First-principles data

BiSbS3 [R3m] by PET-OMat-S+D3(BJ) (machine-learned potential) -> formation energy per atom -0.4 eV per atom
HfZr5N6 [C2/m, no. 12] by PET-OMAD-S (machine-learned potential) -> formation energy per atom -2.0 eV per atom
BiSbSe3 [R3m, no. 160], two-dimensional crystal, 1-layer slab by LDA (remark: doubtful: it includes the strain energy of another functional's geometry) -> formation energy per atom -0.2 eV per atom
ordered GaSe0.625S0.375 [Cm, no. 8], two-dimensional crystal, 1-layer slab by PET-OMAD-S (machine-learned potential) (remark: doubtful: it includes the strain energy of another functional's geometry) -> formation energy per atom -0.6 eV per atom
ordered Hf0.25Zr0.75C [Pm-3m, no. 221] by PBE (remark: doubtful: it includes the strain energy of another functional's geometry) -> formation energy per atom -0.9 eV per atom
B3 zinc oxide by r2SCAN -> formation energy per atom -1.7 eV per atom; vs expt.: ZnO (P63mc): formation enthalpy = -83.17 kcal/mol (powder, 298 K, inactive, BET 0.5 m2/g)
LaYGeI2 [R3m, no. 160], two-dimensional crystal, 1-layer slab by PET-OMAD-S+D3(BJ) (machine-learned potential) -> formation energy per atom -1.3 eV per atom
CdSn3O4 [Amm2] by r2SCAN (remark: doubtful: it includes the strain energy of another functional's geometry) -> formation energy per atom -1.3 eV per atom
TiMoSi2 [P21/m, no. 11] by vdW-DF-cx (remark: doubtful: it includes the strain energy of another functional's geometry) -> formation energy per atom -0.5 eV per atom
cesium tetrabromoaluminate [Pnma, no. 62] by WC -> formation energy per atom -1.7 eV per atom
SnSb2Te4 [R-3m, no. 166] by rev-vdW-DF2 -> formation energy per atom -0.2 eV per atom; vs expt.: formation enthalpy = -143.6 kJ/mol, or -0.2126 eV/atom (powder, 298 K, EMF of concentration cells)
Sc4InAlBN7 [Cm] by PET-OMAD-S (machine-learned potential) -> formation energy per atom -1.2 eV per atom